{"compound": "NaO2STa", "space_group": "P4/mmm", "system": "under biaxial strain of -2% in the (110) plane", "method": "HSE06@PBE", "theoretical smallest valence-to-conduction band gap at the same k-point [eV]": 2.547}
{"compound": "K5CuSb2", "space_group": "R-3m", "system": "-1.2% biaxial strain in the (0001) plane", "method": "DFT (PBEsol)", "E_strained − E_unstrained [meV per atom]": 1.458, "average in-plane stress (tensile positive) [GPa]": -0.573}
{"compound": "Ge5Si9", "space_group": "C2", "system": "biaxially strained by +1.6% in the (001) plane, cell otherwise fixed", "method": "r2SCAN meta-GGA", "theoretical smallest valence-to-conduction band gap at the same k-point [eV]": 1.067}
{"compound": "Ge3IrLa", "space_group": "I4mm", "system": "4 GPa", "method": "DFT (PBE)", "lowest zone-center optical phonon frequency (negative if imaginary) [cm⁻¹]": 93.33}
{"compound": "ordered Ta5Ge1.5Si1.5", "space_group": "Fmm2", "system": "uniaxial strain ε = +1.6% along [100]", "method": "DFT (PBE)", "average volume per atom [Å^3/atom]": 16.6}
{"compound": "ZrVSi2", "space_group": "R-3m", "method": "PET-MAD-S 1.6 (machine-learned potential)", "remark": "doubtful: it relaxed to a cell whose proportions differ from the given one's by over 8%; without LO-TO splitting", "ω_max(Γ) [cm⁻¹]": 415}
{"compound": "WO3", "space_group": "Pm-3m", "method": "DFT (PBE)", "B_0 [GPa]": 233, "experimental value": "WO3 (P21/c): bulk modulus = 27 GPa"}
{"compound": "In2GaAlSb4", "space_group": "P-4m2", "method": "DFT (PBE)", "C44 [GPa]": 29.23, "Hill-averaged Poisson ratio": 0.266, "Vickers hardness predicted by an empirical model [GPa]": 3.445, "longitudinal sound velocity v_l (polycrystalline) [km s⁻¹]": 3.753, "transverse sound velocity v_t of the polycrystalline aggregate [km s⁻¹]": 2.119, "Debye temperature derived from elastic moduli [K]": 218.3}
{"compound": "Ga2GeTe4", "space_group": "R-3m", "system": "under biaxial strain of +1.6% in the (0001) plane", "method": "rev-vdW-DF2", "electronic density of states near the Fermi level (within about 0.2 eV) [states/eV per atom]": 0.441, "average in-plane stress (tensile positive) [GPa]": 1.015}
{"compound": "marcasite-type iron diselenide", "system": "uniaxial strain ε = +1.5% along [001]", "method": "HSE06 hybrid DFT", "remark": "doubtful", "theoretical smallest valence-to-conduction band gap at the same k-point [eV]": 2.178}
{"compound": "Co4NbTi", "space_group": "F-43m", "system": "under biaxial strain of +1.2% in the (111) plane", "method": "TPSS", "electronic density of states near the Fermi level (within about 0.2 eV) [states/eV per atom]": 1.403, "near-E_F spin polarization [%]": -12.24, "highest spin magnetic moment among all atomic sites [Bohr magnetons]": 0.482}
{"compound": "CsCl-type LiMg", "system": "1.5 GPa", "method": "MEAM (force field)", "remark": "without LO-TO splitting", "ω_max(Γ) [cm⁻¹]": 284}
{"compound": "GeSi4Sn", "space_group": "Imm2", "system": "under biaxial strain of +1.5% in the (001) plane", "method": "PET-MAD-S 1.6 (machine-learned potential)", "E_strained − E_unstrained [meV per atom]": 3.808, "average in-plane stress (tensile positive) [GPa]": 1.754}
{"compound": "TiVO4", "space_group": "P-421m", "system": "-3% biaxial strain in the (100) plane", "method": "MACE-MPA-0 (machine-learned potential)", "E_strained − E_unstrained [meV per atom]": 16.15, "average in-plane stress (tensile positive) [GPa]": -7.986}
{"compound": "NbO6Pb2Sc", "space_group": "Amm2", "method": "MS2", "theoretical energy gap [eV]": 2.86, "experimental value": "NbO6Pb2Sc (alloy, Pm-3m): band gap = 3.2 eV (optical absorption edge)"}
{"compound": "LaLuO6Sc2", "space_group": "R32", "method": "HSE06 hybrid DFT", "theoretical energy gap [eV]": 5.40}
{"compound": "rutile SnO2", "space_group": "P42/mnm", "system": "+2% biaxial strain in the (001) plane", "method": "PBE+D3(BJ)", "theoretical smallest valence-to-conduction band gap at the same k-point [eV]": 0.782, "experimental value": "unstrained SnO2 (P42/mnm): band gap = 3.59 eV"}
{"compound": "ordered Sn0.5Si0.5O2", "space_group": "P21", "system": "+3.6% shear, axes [100] and [010]", "method": "DFT (PBEsol)", "remark": "doubtful", "harmonic mean of the directional hole effective masses [mₑ]": 4.325}
{"compound": "ordered Ga0.5Al0.5N", "space_group": "P3m1", "system": "uniaxial strain ε = +1% along [1-100]", "method": "WC", "theoretical energy gap [eV]": 2.73}
{"compound": "2H-copper indium oxide", "system": "uniaxial strain ε = +2% along [0001]", "method": "mBJ", "electron effective mass [mₑ]": 0.56}
{"compound": "indium monotelluride", "space_group": "R3m", "method": "PBE+D3(BJ)", "average volume per atom [Å^3/atom]": 35.2, "experimental value": "InTe (Fm-3m): volume = 29.22 Å³/atom (diffraction)"}
{"compound": "ordered Sn0.5Si1.5GeC", "space_group": "P3m1", "method": "DFT (PBE)", "remark": "doubtful: it includes the strain energy of another functional's geometry", "E_f [eV per atom]": 0.20}
{"compound": "Fe2Ni3Pt3", "space_group": "Pmm2", "system": "under biaxial strain of +1.6% in the (001) plane", "method": "DFT (PBEsol)", "a-axis length [Å]": 3.699, "b-axis lattice constant [Å]": 5.373, "lattice parameter c [Å]": 5.171, "D_calc [g/cm³]": 14.10, "⟨d_NN⟩ [Å]": 2.490, "distance from platinum to the closest atom in its first coordination shell [Å]": 2.452}
{"compound": "Cl8InTa", "space_group": "P2", "system": "under biaxial strain of +1.5% in the (010) plane", "method": "HSE06@PBE", "theoretical energy gap [eV]": 4.14}
{"compound": "Cs2LiSbBr6", "space_group": "P4/mmm", "method": "SevenNet-0 (machine-learned potential)", "remark": "without LO-TO splitting", "ω_max(Γ) [cm⁻¹]": 187}
{"compound": "Be2CdGe2", "space_group": "P4/nmm", "method": "SCAN", "remark": "doubtful: it includes the strain energy of another functional's geometry", "E_f [eV per atom]": 0.26}
{"compound": "CdPbS2", "space_group": "P-6m2", "system": "lattice parameters set to PbCdSe2 values", "method": "rev-vdW-DF2", "remark": "doubtful: a control may not isolate what it is meant to, or may not be quite as described", "electronic density of states near the Fermi level (within about 0.2 eV) [states/eV per atom]": 0.408}
{"compound": "Zr2SSe2Te", "system": "sheet", "method": "DFT (PBE)", "remark": "doubtful", "electronic density of states near the Fermi level (within about 0.2 eV) [states/eV per atom]": 0.100}
{"compound": "O4SnTi", "space_group": "Pnc2", "method": "DFT (PBE)", "remark": "without LO-TO splitting", "ω_max(Γ) [cm⁻¹]": 752}
{"compound": "Co3Li4O8Ta", "space_group": "R-3m", "system": "uniaxial strain ε = -4.5% along [0001]", "method": "r2SCANh", "highest spin magnetic moment among all atomic sites [Bohr magnetons]": 2.842}
{"compound": "AgLi2Sb", "space_group": "Cmcm", "method": "PET-MAD-S 1.6 (machine-learned potential)", "lowest zone-center optical phonon frequency (negative if imaginary) [cm⁻¹]": 44.49}
{"compound": "ordered Cd0.25Zn0.75O", "space_group": "Amm2", "method": "PBE+D4", "remark": "without LO-TO splitting", "ω_max(Γ) [cm⁻¹]": 567}